Calculations on fluorite CaF<sub>2</sub> with DFT-PBE yield a conduction-band effective mass of 0.56 m_e.
With rVV10, we obtain for TiInP<sub>2</sub> [P4/mmm, #123] a ΔH<sub>f</sub> of -0.30 eV per atom.
With DFT-PBEsol, we obtain for TiSiO<sub>4</sub> [F-43m, #216] a static dielectric constant ε<sub>0</sub> of 4.9. Experimentally, Ti0.5Si0.5O2 (alloy) has a static permittivity of 23 (sol-gel film calcined at 600 C, 0.5 kHz to 13 MHz, approximate).
Calculations on W<sub>2</sub>MoReSe<sub>8</sub> [Pm, #6] (+1.2% uniaxial strain along [100]) with PBE+D3(BJ) yield a density of states within about 0.4 eV of the Fermi energy of 0.308 states/eV per atom, a strain energy of 1.600 meV/atom and a tension-positive uniaxial stress of 2.161 GPa.
With DFT-r2SCAN, we obtain for ordered CoGe<sub>0.25</sub>Si<sub>0.75</sub> [P2<sub>1</sub>, #4] (at 2.5 GPa) an atomic volume of 10.8 A^3/atom.
With DFT-PBE, we obtain for W2F5 [Imma] (remark: doubtful: the cells may be in different spin or electronic states, so their differences needn't come from the stated change) a mass density of 5.994 g/cc, a mean nearest-neighbour (NN) spacing of 1.993 Å, a cell length a of 7.894 Å, a unit cell dimension b of 8.059 Å, a c lattice constant of 8.060 Å and an average W-site bond length (first coordination sphere) of 2.007 Å.
With DFT-PBE, we obtain for AsGa<sub>2</sub>BN<sub>4</sub> [Pm, #6] an average nearest-neighbor distance at the 4-coordinate As site of 2.109 Å.
With EAM (force field), we obtain for hcp Fe (+1.5% uniaxial strain along [11-20]) an atomic volume of 11.7 A^3/atom. Measurements on unstrained Fe (Im-3m) find a volume of 11.78 Å³/atom (diffraction).
With DFT (LDA), we obtain for Mg<sub>2</sub>Cd [Fm-3m, #225] an atomic volume of 24.3 A^3/atom.
Calculations on CdHgZn<sub>2</sub>S<sub>4</sub> [P3m1, #156] with DFT-PBE (remark: doubtful) yield a relative permittivity ε<sub>r</sub> (electronic contribution, averaged over directions) of 7.180 and a polarization-averaged long-wavelength refractive index of 2.679.
Calculations on Cr<sub>4</sub>AlSnC<sub>2</sub> [P-6m2, #187] (+1.2% biaxial strain in the (0001) plane) with PBE+D2 yield a density of states within about 0.2 eV of the Fermi energy of 0.901 states/eV per atom, a spin polarization P close to the Fermi level of 9.47 % and a highest spin moment of any atom of 0.578 μ_B.
Calculations on a two-dimensional structure of GeBrI (+1.5% biaxial strain in its plane) with DFT-r2SCAN yield a strain energy of 2.229 meV/atom and a mean in-plane 2D stress (positive = tensile) of 0.485 N/m.